Computed values

Au2ZnSiO4 (P-3m1), neutral Zn monovacancy (V_Zn), 32-atom cell
functional: r²SCAN+D4
remark: doubtful
D(E) averaged from about 0.4 eV below to about 0.4 eV above E_F: 0.626 states/eV per atom

Ir2B3 (C2/m), (100) surface, 20.9 Å film
functional: optB88-vdW
vacuum work function: 5.3 eV

GeSiO4 (Cmmm), (100) surface, 6.1 Å film
functional: WC
VBM depth below vacuum: 8.1 eV

CuAg7O4 (R-3m), neutral Cu-on-Ag antisite (site 3 of 3), 24-atom cell, from the pure elements
functional: PET-OMat-S (machine-learned potential)
formation energy E_f: -0.6 eV

TaInS2 (P3m1), O substituting for S, 1 in 18
functional: DFT (PBE)
D(E) averaged from about 0.4 eV below to about 0.4 eV above E_F: 0.356 states/eV per atom

HgMg3S2Te2 (P1)
functional: DFT (PBEsol)
atomic volume: 28 Å3/atom

Cs6OBrCl3 (R-3c)
functional: DFT (PBE)
effective mass of electrons: 0.39 mₑ

zincblende SiGe (F-43m), (110) surface, 9.9 Å film, hydrogen-capped
functional: BLYP
VBM depth below vacuum: 4.4 eV

Al5AsSb4 (Cm)
functional: DFT (r2SCAN)
formation energy from the elements: -0.3 eV per atom

ZnSnBr6 (R3), sheet, 3 layers
functional: DFT-LDA
remark: doubtful
VBM depth below vacuum: 7.3 eV

PtIr3Ge2Si2 (Pm)
functional: DFT (PBEsol)
average bond length from Ir to its 10 closest atoms: 2.676 Å

IrNiSi2 (Pmc21), (010) surface, 6.0 Å film
functional: DFT (r2SCAN)
vacuum work function: 4.8 eV

δ-WN (P-6m2)
functional: SevenNet-0 (machine-learned potential)
atomic volume: 10 Å3/atom
expt.: volume 10.23 Å³/atom (diffraction)

HfTa3 (Cmmm), (010) surface, 11.8 Å film
functional: DFT (PBEsol)
surface energy per unit area: 2.2 J/m²

Al2Cu (Cmcm), Ga substituting for Al (next to 8 Al and 4 Cu), 1 in 24
functional: r²SCAN+D4
D(E) averaged from about 0.4 eV below to about 0.4 eV above E_F: 0.318 states/eV per atom

AlWCN (P3m1)
functional: DFT (PBE)
lattice parameter a: 3.125 Å
lattice constant c: 5.679 Å
D_calc: 8.190 g/cm³
average nearest-neighbor distance: 1.968 Å
minimum distance between any two atoms: 1.902 Å

Ba2LaRuO6 (R-3)
functional: DFT (PBEsol)
remark: doubtful
highest spin magnetic moment among all atomic sites: 1.498 Bohr magnetons
expt.: Ba2LaRuO6 (P-1): ordered moment 1.96 μB (powder, for Ru, neutron diffraction)

Fe3Co2Ni (P-3m1), (11-20) surface, 4.0 Å film
functional: r²SCAN+rVV10
D(E) averaged from about 0.2 eV below to about 0.2 eV above E_F: 0.582 states/eV per atom
spin polarization near the Fermi level: -55.55 %
highest spin magnetic moment among all atomic sites: 3.147 Bohr magnetons

cubic Laves phase ZrV2, neutral vanadium monovacancy (v_V), 24-atom cell
functional: DFT (r2SCAN)
remark: doubtful
D(E) averaged from about 0.4 eV below to about 0.4 eV above E_F: 1.618 states/eV per atom

Sr2CuO4 (I4/mmm)
functional: DFT-LDA
remark: doubtful
D(E) averaged from about 0.2 eV below to about 0.2 eV above E_F: 0.434 states/eV per atom

NaI (Fm-3m), neutral I vacancy, 32-atom cell, Na-rich
functional: SevenNet-l3i5 (machine-learned potential)
formation energy E_f: -1.0 eV

osbornite (titanium nitride), (001) surface, 4.2 Å film
functional: DFT (PBE)
surface energy per unit area: 1.3 J/m²

NbW (Cmmm), (100) surface, 6.5 Å film
functional: DFT (PBE)
D(E) averaged from about 0.2 eV below to about 0.2 eV above E_F: 1.837 states/eV per atom

InGaAlP3 (Imm2), (010) surface, 8.0 Å film
functional: DFT (r2SCAN)
conduction band minimum below the vacuum level: 4.1 eV

Mg2BrCl3 (C2/m), atomically thin sheet, 2 layers
functional: PBEsol+D3
conduction band minimum below the vacuum level: 2.5 eV

Cs3CuS (P63/mmc)
functional: SevenNet-l3i5 (machine-learned potential)
atomic volume: 48 Å3/atom

NbW3 (Cmmm), neutral W monovacancy (V_W) (8-fold site), 36-atom cell, W-rich
functional: DFT (r2SCAN)
formation energy E_f: 4.2 eV

WMoSTe3 (C2/m), sheet, 2 layers
functional: hybrid DFT (HSE06)
VBM depth below vacuum: 5.4 eV

LaYNb2O8 (C2)
functional: DFT (r2SCAN)
atomic volume: 13 Å3/atom

TaSiC2 (P3m1)
functional: DFT (r2SCAN)
lattice parameter a: 3.224 Å
lattice constant c: 10.89 Å

WMoTe4 (Cm), atomically thin sheet, 4 layers
functional: r²SCAN+rVV10
remark: doubtful
VBM depth below vacuum: 5.0 eV

D022 niobium trialuminide, (100) surface, 5.8 Å film
functional: DFT (r2SCAN)
vacuum work function: 4.4 eV